{"formula": "GeS2", "sg": "Ibam, orthorhombic", "xc": "PET-OMAD-S+D3(BJ) (machine-learned potential)", "remark": "doubtful: it relaxed to a cell whose proportions differ from the given one's by over 8%", "volume [Å3/atom]": 23, "measured": "GeS2 (I-42d): volume 22.88 Å³/atom (diffraction)"}
{"formula": "Mo2Zr2C3Si", "sg": "P6_3mc, hexagonal", "case": "-3% uniaxial strain along [0001]", "xc": "PBEsol", "N(E) within ~0.4 eV of EF [states/eV per atom]": 0.355, "strain energy per atom [meV per atom]": 10.30, "stress along the uniaxial loading direction (positive for tension) [GPa]": -8.428}
{"formula": "GaAlAsSb", "sg": "R3m", "xc": "PBEsol", "cell length a [Å]": 4.173, "c-axis length [Å]": 20.50, "crystal density [g/cm³]": 4.728, "mean nearest-neighbor separation [Å]": 2.514, "d_min(As–first shell) [Å]": 2.472, "first-shell As bond distance (max.) [Å]": 2.519}
{"formula": "HgCl", "sg": "I4/mmm, tetragonal", "xc": "rev-vdW-DF2", "heat of formation [eV per atom]": -0.6, "measured": "formation enthalpy -265.37 kJ/mol for Hg2Cl2, or -0.68759 eV/atom (calomel, 298 K)"}